DFT results

| Compound | Symmetry | Case | Functional | Remark | Result | lab value |
|---|---|---|---|---|---|---|
| BaSrAg2Ga2 | P-3m1 | - | DFT-PBEsol | doubtful | c-axis unscreened plasma energy 3.159 eV | - |
| delafossite PdCoO$_2$ | - | - | DFT (r2SCAN) | doubtful: two programs disagree under PBEsol | c-axis unscreened plasma energy 0.263 eV; ρ$_{0λ}$ along c 4728 10⁻¹⁶ Ω m² | plasma energy = 0.285 eV (single crystal, along c, 295 K, polarized reflectance) |
| BaPt$_2$In | R-3m | - | DFT-PBEsol | doubtful | c-axis unscreened plasma energy 2.098 eV; ρ$_{0λ}$ along c 68.99 10⁻¹⁶ Ω m² | - |
| alpha-tantalum metal | - | uniaxial ε_[001] = +2%, ε$_⊥$ = 0 | DFT (LDA) | - | c-axis unscreened plasma energy 8.645 eV; directionally averaged resistivity–mean free path product 4.269 10⁻¹⁶ Ω m²; basal-plane ρλ 4.207 10⁻¹⁶ Ω m²; ρ$_{0λ}$ along c 4.401 10⁻¹⁶ Ω m² | unstrained Ta (Im-3m): plasma energy = 6.2 eV |
| TaPd2Ga | P4/mmm | - | DFT (r2SCAN) | doubtful | c-axis unscreened plasma energy 5.456 eV; ρ$_{0λ}$ along c 12.14 10⁻¹⁶ Ω m² | - |
| Hf$_2$Zr$_2$O | P-3m1 | - | DFT (r2SCAN) | doubtful | c-axis unscreened plasma energy 2.346 eV; ρ$_{0λ}$ along c 30.91 10⁻¹⁶ Ω m² | - |
| ScHfZn$_4$ | P4/mmm | - | DFT-PBEsol | doubtful | c-axis unscreened plasma energy 4.665 eV; ρ$_{0λ}$ along c 13.05 10⁻¹⁶ Ω m² | - |
| Zr$_2$TiC$_3$ | I4/mmm | - | DFT (r2SCAN) | doubtful | c-axis unscreened plasma energy 2.974 eV | - |